DFT-PBEsol gives Zr2CoSi2 [C2/m] (-2% uniaxial strain along [100]) a D(E) averaged from about 0.2 eV below to about 0.2 eV above EF of 0.674 states/eV per atom, an energy relative to the unstrained structure of 4.079 meV per atom and a uniaxial stress (+ tensile, − compressive) of -4.377 GPa.

DFT-r2SCAN gives BaCaCdSb2 [Cmc21] a lowest zone-centre optic mode frequency (negative when imaginary) of 51.27 cm-1.

PBEsol+D3(BJ) gives RbTlS2 [P-6m2] a hole eff. mass (directional harmonic avg.) of 1.137 m₀.

DFT-r2SCAN gives β-magnesium silver antimonide a D(E) averaged from about 0.2 eV below to about 0.2 eV above EF of 0.109 states/eV per atom.

OFR2 predicts that YMn2Ga2C [P4/mmm] (remark: doubtful: it includes the strain energy of another functional's geometry) has a ΔHf of -0.43 eV/atom.

DFT-r2SCAN gives Cu2SiS2Se [Imm2] an average electron effective mass of 0.33 m₀.

AM05 predicts that Zn2OS [I-42d] has a computed band-gap energy of 1.40 eV. In experiments on ZnO0.5S0.5 (alloy), the band gap is 2.6 eV (films by pulsed laser deposition and ALD).

DFT-PBEsol predicts that AgZnNO4 [I-4] (remark: doubtful: the cell is unstable against strain in DFT) has a stiffness matrix element C11 of 130.9 GPa, a stiffness matrix element C12 of 123.9 GPa, a stiffness matrix element C13 of 85.79 GPa, a stiffness matrix element C33 of 70.24 GPa and a stiffness matrix element C44 of -6.45 GPa.

DFT-PBEsol gives silver tetraiodozincate [P-42m] a stiffness matrix element C13 of 17.05 GPa, a stiffness matrix element C33 of 25.07 GPa, a stiffness matrix element C44 of 12.02 GPa, a Poisson's ratio νH in the Hill approximation of 0.331, a longitudinal sound speed in the polycrystalline material of 2.256 km s⁻¹ and an aggregate shear-wave velocity VS of 1.133 km s⁻¹.

DFT-HSE06 gives Cs4Na4PoTe3 [I4mm] a computed band-gap energy of 2.58 eV.

HSE12s gives Y6InBiO2 [Fm-3m] a volume of 21.8 Å3/atom.

RS-DDH gives CdSbO2F [P2_1/m] (-0.5% biaxial strain in the (100) plane) a computed minimum direct band gap of 4.009 eV.

DFT-r2SCAN gives thortveitite (scandium disilicate) (-1.5% biaxial strain in the (100) plane) (remark: without LO-TO splitting) a highest optical phonon frequency at Γ of 1160 cm-1.

mTASK gives ZnN6 [C2] a computed minimum direct band gap of 4.838 eV.

MACE-MPA-0 (machine-learned potential) predicts that Lu2PdAg [P4/mmm] (+1% uniaxial strain along [110]) has a lowest zone-centre optic mode frequency (negative when imaginary) of 53.85 cm-1.

DFT-r2SCAN predicts that CuAl2-type CuIn2 has a lowest zone-centre optic mode frequency (negative when imaginary) of 68.67 cm-1.

rVV10+SOC predicts that MgIrCuGa [F-43m] has a computed band-gap energy of 0.00 eV.

PET-MAD-S 1.6 (machine-learned potential) gives AlB2N3 [Cmc21] a volume of 7.2 Å3/atom.

r2SCAN0 predicts that K3H2F [P-3m1] has a computed minimum direct band gap of 6.126 eV.

DFT-PBEsol predicts that Y2RuZn [P4/mmm] has a bulk modulus of 86 GPa.

DFT-HSE06 gives BaLaS2F [P4/nmm] (+1% biaxial strain in the (100) plane) a lowest zone-centre optic mode frequency (negative when imaginary) of 13.66 cm-1.

PET-OMAD-S (machine-learned potential) predicts that PbZn4Te5 [Imm2] has a volume of 30.9 Å3/atom.

rev-vdW-DF2 gives Ni5SbTe2 [I4/mmm] (at 2 GPa) a D(E) averaged from about 0.2 eV below to about 0.2 eV above EF of 0.709 states/eV per atom.

DFT-HSE06 gives MgLaNi2As2 [P-3m1] a lowest zone-centre optic mode frequency (negative when imaginary) of 103.3 cm-1.

WC predicts that rock-salt zirconium mononitride (+4.5% shear strain between [001] and [110]) has a D(E) averaged from about 0.2 eV below to about 0.2 eV above EF of 0.328 states/eV per atom and a mean Fermi velocity ⟨vF⟩ of 9.984 10⁵ m/s.

r2SCAN+D3(BJ)-ATM gives magnesium orthosilicate [I-42d] a static k value of 9.0. In the lab, Mg2SiO4 (forsterite, Pnma) shows a static permittivity of 6.2 (298 K).

MACE-MPA-0 (machine-learned potential) gives CsInCdBr6 [P312] a ΔHf of -1.26 eV/atom.

DFT-r2SCAN gives tantala [Cmmm] (+2.4% biaxial strain in the (010) plane) a unit-cell edge length a of 3.930 Å, a lattice parameter b of 12.86 Å, a cell length c of 3.950 Å, a density of 7.353 g/cm^3, a ⟨dNN⟩ of 1.954 Å and a distance from tantalum to the closest atom in its first coordination shell of 1.897 Å. When unstrained Ta2O5 (phase not stated) is measured, the density is 8.2 g/cm³ (given as specific gravity).

DFT-PBEsol predicts that LuNiSiN [P4/nmm] (remark: without LO-TO splitting) has a highest optical phonon frequency at Γ of 848 cm-1.

SCAN gives wurtzite cadmium sulphide (+2% uniaxial strain along [0001]) a volume of 25.3 Å3/atom. When unstrained CdS (P63mc) is measured, the volume is 25.12 Å³/atom (diffraction).

rSCAN gives LaLuCu2O2Te2 [P4mm] (remark: doubtful: it includes the strain energy of another functional's geometry) a ΔHf of -1.99 eV/atom.

DFT-r2SCAN gives TaMoAs2 [Imm2] a computed band-gap energy of 0.00 eV.